Calculations on Fe3AlC (R-3m) (double counting: fixed, bands: r2scan, kelvin: 600) with r²SCAN+DMFT at 600 K with a fixed double counting yield a magnetic-ion contribution to the states at the poorer edge of the DMFT gap (0 if there is no gap or a wide band sets it) of 0.00 %.
With DFT (PBEsol), we obtain for Nb16CrAl7C8 (P-6m2) a site magnetic moment (max.) of 2.83 μ_B, a saturation magnetisation μ_0M_s of 0.07 T, an absolute value of the spin polarization at E$_F$ of 5 % and a magnetic energy difference ΔE = E$_{other}$ − E$_{FM}$ (lowest-energy other order) of 9 meV per magnetic atom.
With hybrid DFT (HSE06), we obtain for calcium scandium oxide (Pmmn) a calculated band gap of 5.3 eV.
Calculations on LaNi$_6$Cr$_7$O$_{18}$ (R-3) with hybrid DFT (HSE06) yield a calculated minimum direct energy gap of 4.47 eV, a density ρ of 5.96 g/cc and an energy relative to competing phases of 63 meV per atom.
With DFT (r2SCAN), we obtain for a (01-12)-oriented MnRu$_2$Al$_3$ surface (P-3m1) a surface energy σ of 2.1 J/m^2.
With DFT (r2SCAN), we obtain for a (105)-oriented Ni$_2$Pd$_3$ surface (I4/mmm) a surface energy σ of 1.5 J/m^2.
With DFT (r2SCAN), we obtain for Ga$_3$O$_4$ (C2/c) a density ρ of 5.82 g/cc, an energy relative to competing phases of 54 meV per atom and a cohesive energy of 4.78 eV/atom.
With r²SCAN+DMFT at 600 K with a fixed double counting, we obtain for Ti$_7$MnAl$_{24}$ (P4/mmm) (double counting: fixed, bands: r2scan, kelvin: 600) a magnetic-ion contribution to the states at the poorer edge of the DMFT gap (0 if there is no gap or a wide band sets it) of 0.00 %.
Calculations on VCrAl (I4mm) with DFT (r2SCAN) yield a density ρ of 5.14 g/cc and a cohesive energy of 4.13 eV/atom.
Calculations on BaVSe$_4$ (P-1) with DFT (r2SCAN) yield a heat of formation of -1.2 eV/atom.
With r²SCAN+rVV10, we obtain for PbGeTe2 (Fd-3m) a shear modulus of 35.4 GPa and an E of 86 GPa.
Calculations on BiCuVO6 (P-1) with r²SCAN+rVV10 yield a heat of formation of -1.6 eV/atom.
With DFT (r2SCAN), we obtain for ScTi$_2$Mn (P4/nmm) a density ρ of 4.73 g/cc, an energy relative to competing phases of 72 meV per atom, a cohesive energy of 4.15 eV/atom and an electronic DOS g(E$_F$) of 0.62 per eV per atom.
Calculations on HfW$_4$C$_5$ (R3m) (compare: mixture) with DFT (PBEsol) yield an electronic band gap from the PBE functional revised for solids (PBEsol) of 0.00 eV.
Calculations on KZn₂Po₂ (P1, triclinic) with DFT (r2SCAN) yield a heat of formation of -0.5 eV/atom.
Calculations on CaCdAlAsS$_2$ (R3m) with r²SCAN+rVV10 yield a shear modulus of 30.4 GPa and an E of 78.7 GPa.
With DFT (r2SCAN), we obtain for Li$_2$Nb$_3$O$_3$ (Cm) a net magnetic moment μ of 0.0 μ_B/atom.
Calculations on defect chalcopyrite zinc aluminum telluride with r²SCAN+rVV10 yield a heat of formation of -0.6 eV/atom.
With r²SCAN+U, we obtain for Na$_6$Li$_2$Co$_5$MnW$_6$O$_{28}$ (Cm) (remark: the magnetic order is undecided) a net magnetic moment μ of 0.0 μ_B/atom.
With hybrid DFT (HSE06), we obtain for trirutile Ta$_2$VO$_6$ a heat of formation of -2.9 eV/atom.
Calculations on a (110)-oriented lithium ozonide surface (Imm2) with DFT (r2SCAN) yield a valence band maximum below the vacuum level of 6.3 eV.
Calculations on NaSbTe$_2$ (R-3m) with an optimally tuned hybrid with spin-orbit coupling yield a calculated band gap of 0.9 eV. In the lab, NaSbTe2 (alloy, Fm-3m) shows a band gap of 0.47 eV.
Calculations on ScW (P4/mmm) with DFT (r2SCAN) yield a heat of formation of 0.7 eV/atom.
With DFT (r2SCAN), we obtain for LiFe$_2$Ni$_3$Sb$_3$ (Imm2) an average volume per atom of 17 Å³/atom.
With a test of r²SCAN+U's magnetic order (no splitting calculated), we obtain for CuMoO$_3$ (R-3c) (remark: not an altermagnet) an average altermagnetic spin splitting (HSE06) of 0.000 eV.
With r²SCAN+U+rVV10, we obtain for Ni$_4$Al$_2$O$_7$ (P-3m1) a compression modulus of 134 GPa.
With r²SCANh, we obtain for BaInReO6 (P-6c2) a calculated minimum direct energy gap of 2.82 eV, a calculated fundamental gap including spin–orbit effects of 2.56 eV, a density ρ of 6.22 g/cc and an energy relative to competing phases of 104 meV per atom.
Calculations on Cu$_2$MnHfS$_4$ (P2$_1$/m) with r²SCAN+rVV10 yield an average volume per atom of 19 Å³/atom.
Calculations on Ni$_2$AlZr$_2$N$_5$ (Pm) with DFT (r2SCAN) yield an average volume per atom of 14 Å³/atom.
Calculations on Ti$_2$Nb$_3$Te$_4$ (C2/m) with DFT (r2SCAN) yield a density ρ of 7.45 g/cc, an energy relative to competing phases of 6 meV per atom, a cohesive energy of 4.82 eV/atom and an electronic DOS g(E$_F$) of 0.49 per eV per atom.
Calculations on caesium perchlorate (P4/ncc) with DFT (r2SCAN) yield a shear modulus of 9 GPa and an E of 23 GPa.
Calculations on a (041)-oriented Mo$_3$B surface (Cmcm) with DFT (r2SCAN) yield a surface energy σ of 2.9 J/m^2.